Calculated properties

| Compound | Symmetry | System | expt. | Method | Remark | Result |
|---|---|---|---|---|---|---|
| GdMoB$_4$ | Pbam | - | - | DFT (r2SCAN) | - | enthalpy of formation -0.64 eV/atom |
| YRh$_3$As$_2$ | C2/m | - | - | DFT (r2SCAN) | - | volume per atom 16.7 A^3/atom |
| spinel ZnSc$_2$O$_4$ (311) | - | - | - | DFT (r2SCAN) | - | surface energy γ 1.46 J/m2 |
| chalcopyrite CuAlS$_2$ | - | - | - | DFT (r2SCAN) | - | high-frequency dielectric constant ε$_∞$ (r2SCAN) 6.00 |
| CaDy$_2$Te$_4$ (201) | C2/m | - | - | DFT (r2SCAN) | about 0.4 eV less on a face of like energy; 4f levels left out | E$_{vac}$ − E$_{VBM}$ (semilocal DFT) 5.45 eV; electron affinity E$_{ea}$ calculated with a semilocal XC functional 4.17 eV |
| Ba$_2$PbSb$_2$O$_8$ | R$\bar{3}$m | - | - | DFT (r2SCAN) | - | magnetic moment per atom 0.00 μ_B/atom |
| Ba$_3$InN | P4/mbm | - | - | DFT (r2SCAN) | - | enthalpy of formation -0.52 eV/atom |
| CaCl2-type CaBr$_2$ | Pnnm | - | formation enthalpy -682.8 kJ/mol, or -2.359 eV/atom | r²SCAN+rVV10 | - | enthalpy of formation -2.29 eV/atom |
| MAX-phase Ti$_2$GeC | - | - | - | DFT (r2SCAN) | - | enthalpy of formation -0.89 eV/atom |
| gamma-GaSe | R3m | - | GaSe (P63/mmc): volume 24.24 Å³/atom (diffraction) | r²SCAN+rVV10 | - | volume per atom 24.5 A^3/atom |
| Zr$_4$BN$_2$ | C2/m | - | - | DFT (r2SCAN) | - | magnetic moment per atom 0.00 μ_B/atom |
| CsGeI3 | R3m | - | - | r²SCAN+rVV10 | - | mass density 4.63 g/cc; E$_{compound}$ − E$_{competing}$ phases -14 meV atom⁻¹; atomisation energy per atom 2.77 eV/atom |
| UTa2O7 | Imma | neutral O vacancy | - | r²SCAN+U | - | change in total supercell magnetisation on introducing a vacancy 0.00 Bohr magnetons |
| CuPt-ordered GaAs$_{0.5}$P$_{0.5}$ | R3m | - | - | hybrid DFT (HSE06) | - | magnetic moment per atom 0.00 μ_B/atom |
| Zn$_{16}$Ta$_7$NbN$_{24}$ | Pm | - | - | r²SCANh | - | magnetic moment per atom 0.00 μ_B/atom |
| Sr3Cu8Sn4 | P63mc | - | - | DFT-PBEsol | - | mass density 7.25 g/cc; E$_{compound}$ − E$_{competing}$ phases 33 meV atom⁻¹; N(E$_F$) 0.39 per eV per atom |
| L10 FePt | P4/mmm | - | ordered moment 2.8 μB (for Fe, by neutron diffraction, on a bulk sample), net moment 1.7 μB/atom | DFT (r2SCAN) | - | maximum local magnetic moment 3.29 Bohr magnetons; volume magnetization μ$_{0M}$ 1.49 T; absolute spin polarisation at the Fermi level 56 %; energy of the lowest non-ferromagnetic order relative to the ferromagnetic state 24 meV per magnetic atom |
| TlCaHfF$_7$ | Cmcm | - | - | hybrid DFT (HSE06) | - | calculated E$_{gap}$ 6.70 eV |
| Na$_2$PtH$_2$F$_8$ (021) | C2/m | - | - | DFT (r2SCAN) | - | surface energy γ 0.31 J/m2 |
| CdAlAsSe | R3m | K-for-Cd substitution (KCd) | - | the study of a defect (r²SCAN+rVV10, against HSE06's band edges, with one trapped carrier's self-interaction removed) | - | defect formation energy (DFE) with E$_F$ at the center of the band gap, under defect-favoring growth conditions 2.41 eV |
| BiTiNbO$_6$ | Pna2$_1$ | - | - | hybrid DFT (HSE06) | with spin-orbit coupling | E$_{compound}$ − E$_{competing}$ phases 32 meV atom⁻¹ |
| CaSc2Se4 | Fd-3m | interstitial H | - | r²SCAN+rVV10, against HSE06's band edges | - | donor transition level below the conduction band minimum 0.81 eV; E$_A$ − E$_V$ 1.80 eV; deepest defect level measured from the nearest band edge 0.81 eV |
| Ag$_{18}$PdN$_6$Se$_5$O$_{18}$ (40$\bar{1}$) | P1 | - | - | DFT (r2SCAN) | may be polar | surface energy γ 0.61 J/m2 |
| Ga$_2$Ti$_5$N$_3$ | R$\bar{3}$m | neutral N monovacancy (VN), under nitrogen-rich conditions | - | DFT (r2SCAN) | - | E$_f$ 3.65 eV |